Calculated properties

## K2UO4 [Pbam]
DFT (r2SCAN) results
E_form: -2.84 eV/atom
experimental value: K2UO4 (I4/mmm): formation enthalpy = -1921.3 kJ/mol (298 K)

## Ca2PdH5 [Immm], wavelength: 633, thickness: 10
r2SCAN+rVV10, for the best-conducting or the mean polarisation results
energy ħω_pl of the lowest plasma resonance (highest-conductivity or mean polarisation): 2.93 eV

## intermetallic LiPtBi [F-43m, cubic]
DFT (r2SCAN) results
α_sol (flat surface): 32 %
localised surface plasmon Q factor (−ε1/ε2) for 633 nm light: 1.84
reflectance (633 nm): 77 %
daylight transmittance at a film thickness of 10 nm: 56 %
polarization contrast in reflectance at 633 nm: 0 points
second-largest principal plasma energy ħω_p as a fraction of the largest: 1

## NaBaPdH3 [P63/mmc]
hybrid DFT (HSE06) results
computed smallest direct band-gap energy Eg,dir: 2.76 eV

## AlSbO3 [R-3, rhombohedral]
r2SCAN+D4 results
magnetic moment per atom: 0.00 μB/atom

## Rb2Te2 [P-62m]
r2SCAN+rVV10 results
remark: without LO-TO splitting
highest Γ-point phonon frequency: 176 1/cm

## GaAsH2Cl2 [Imm2, orthorhombic]
r2SCAN+D4 results
magnetic moment per atom: 0.00 μB/atom

## intermetallic Th3Bi4 [I-43d, cubic]
DFT (r2SCAN) results
computed band-gap energy: 0.32 eV

## sodium barium antimonide (NaBaSb) [P6_3/mmc, hexagonal]
r2SCAN+rVV10 results
mass per unit volume: 4.53 g/cc
formation energy with respect to competing phases: 38 meV/atom
E_coh: 3.08 eV/atom

## Pb2(BO3)Br [P321, trigonal]
r2SCAN+rVV10 results
magnetic moment per atom: 0.00 μB/atom

## stannite Cu2CdSiTe4
DFT (r2SCAN) results
mass per unit volume: 5.77 g/cc
formation energy with respect to competing phases: 7 meV/atom
E_coh: 3.06 eV/atom
experimental value: density = 5.86 g/cm³ (stannite, 300 K, X-ray)

## thulium sesquisulfide (Tm2S3) [Pnma, orthorhombic]
hybrid DFT (HSE06) results
remark: 4f levels left out
computed band-gap energy: 1.41 eV
experimental value: Tm2S3 (cubic): band gap = 2.43 eV

## caesium thiocyanate (CsSCN) [Pnma, orthorhombic]
DFT (r2SCAN) results
magnetic moment per atom: 0.00 μB/atom

## rubidium thallium bromide (RbTl3Br4) [Pm-3m, cubic]
r2SCAN+rVV10 results
mass per unit volume: 5.74 g/cc
formation energy with respect to competing phases: 26 meV/atom
E_coh: 2.91 eV/atom

## oldhamite (calcium sulphide)
r2SCAN+rVV10 results
magnetic moment per atom: 0.00 μB/atom

## KBa2LuSi2O8 [C2/c]
DFT (r2SCAN) results
mass per unit volume: 5.27 g/cc
formation energy with respect to competing phases: 3 meV/atom
E_coh: 6.18 eV/atom

## YSiBr [P-3m1, trigonal], wavelength: 633, thickness: 10
DFT-PBE results
C*: 9
α_sol (flat surface): 51 %
T_vis (10 nm film): 61 %
spectral width of the hyperbolic region: 1.58 eV

## CaGa2As2O7 [R32, rhombohedral]
hybrid DFT (HSE06) results
E_form: -1.89 eV/atom

## ThCdAsN [P4/nmm]
hybrid DFT (HSE06) results
E_form: -1.16 eV/atom

## ZrPI [Pmmn, orthorhombic]
rev-vdW-DF2 results
computed band-gap energy: 0.00 eV

## lanthanum oxysulphate (La2O2(SO4)) [C2/c, monoclinic]
DFT (r2SCAN) results
high-frequency dielectric constant: 3.58
lowest optical phonon frequency ω_opt(Γ): 85 1/cm
ω_max(Γ) with LO–TO splitting: 1206 1/cm

## In2SiF6 [Fm-3m, cubic]
r2SCAN+rVV10 results
mass per unit volume: 4.26 g/cc
E_coh: 4.47 eV/atom

## TiP-type HfAs [P6_3/mmc, hexagonal]
DFT-PBEsol results
electrical resistivity of a square nanowire 8 nm wide at 300 K: 53.4 μΩ-cm

## lanthanum hydride (La4H9) [I4/mmm, tetragonal]
r2SCAN+rVV10 results
magnetic moment per atom: 0.00 μB/atom

## ordered Mg0.2Cd0.8Se [I-4, tetragonal]
hybrid DFT (HSE06) results
computed band-gap energy: 1.94 eV

## intermetallic K2MgBi6 [P-3m1, trigonal]
DFT (r2SCAN) results
magnetic moment per atom: 0.00 μB/atom

## YAuSiH [P-3m1, trigonal]
DFT (r2SCAN) results
V/N: 15.6 A^3/atom

## lanthanum titanium oxide (La4Ti3O12) [R-3, rhombohedral]
hybrid DFT (HSE06) results
computed band-gap energy: 4.57 eV
experimental value: band gap = 3.9 eV (powder, diffuse reflectance)

## europium sulfide (EuS2) [P2_1/c, monoclinic]
DFT (r2SCAN) results
mass per unit volume: 5.44 g/cc
formation energy with respect to competing phases: 38 meV/atom
E_coh: 4.36 eV/atom
density of states at the Fermi level: 1.10 per eV per atom

## TaNbO4Cl2 [Pm]
HSE06+D3 results
computed smallest direct band-gap energy Eg,dir: 3.33 eV
mass per unit volume: 5.48 g/cc
formation energy with respect to competing phases: 14 meV/atom

## CdSb2Po2Br4 [P3m1, trigonal]
the learned potential PET-MAD, at its own relaxed structure and not DFT's results
volume V after geometry optimisation with a machine-learned force field: 34.27 A^3/atom
ML-potential energy of formation for structures optimised with the same potential: -0.560 eV/atom

## yttrium copper telluride (YCuTe2) [P3m1, trigonal]
hybrid DFT (HSE06) results
computed smallest direct band-gap energy Eg,dir: 2.10 eV